SevenNet-l3i5 (machine-learned potential) predicts that rhombohedral HgBaO2 [R-3m, rhombohedral] has a V/N of 25 Å³ per atom. As measured, HgBaO2 (P6322) has a volume of 20.59 Å³/atom (diffraction).
PBEsol gives Hf2Sc4CuAu [Pmmm] (2 + 2 superlattice) a V/N of 20 Å³ per atom.
optB88-vdW predicts that TiCr2 [Fd-3m] has a V/N of 13 Å³ per atom. Experiment gives TiCr2 (P63/mmc) a volume of 14.05 Å³/atom (diffraction).
r2SCAN predicts that trigonal Mg2SrBaP2H2 [P3m1, trigonal] (2 + 2 superlattice) has a V/N of 20 Å³ per atom.
rev-vdW-DF2 gives trigonal IrTeF [P3m1, trigonal] a V/N of 19 Å³ per atom.
HSE06 predicts that Sr3CaCuAgSb2 [Pmm2] (1 + 1 superlattice) has a V/N of 30 Å³ per atom.
PET-OMat-S (machine-learned potential) gives orthorhombic Zn2Ni2SrBaGe4 [C222, orthorhombic] a V/N of 20 Å³ per atom.
EAM (force field) gives trigonal PtAg2 [P-3m1, trigonal] a V/N of 16 Å³ per atom.
Stillinger-Weber (force field) gives rhombohedral ordered CdSe0.25Te0.75 [R3m, rhombohedral] a V/N of 32 Å³ per atom.
PET-OMat-S (machine-learned potential) gives rhombohedral AgAuNiRhMg4 [R3m, rhombohedral] (1 + 1 superlattice) a V/N of 16 Å³ per atom.
r2SCAN gives tetragonal Mg2BaSb2 [I4/mmm, tetragonal] a V/N of 31 Å³ per atom. Experiment gives Mg2BaSb2 (P-3m1) a volume of 31.92 Å³/atom (diffraction).
HSE06 gives Zr2PdAuGa2 [P-3m1] (2 + 2 superlattice) a V/N of 18 Å³ per atom.
r2SCAN gives tetragonal ordered Pd2Ge0.5Si0.5 [P4/mmm, tetragonal] a V/N of 16 Å³ per atom.
HSE06 gives cubic ordered RuSi0.5Ge0.5 [Fm-3m, cubic] (1 + 1 superlattice) a V/N of 13 Å³ per atom.
SG4 predicts that tetragonal AuAg [P4/nmm, tetragonal] (4 + 4 superlattice) has a V/N of 17 Å³ per atom.
PET-MAD-S 1.6 (machine-learned potential) gives C15 Laves phase V2Ta a V/N of 15 Å³ per atom. Experiment gives it a volume of 15.29 Å³/atom (diffraction).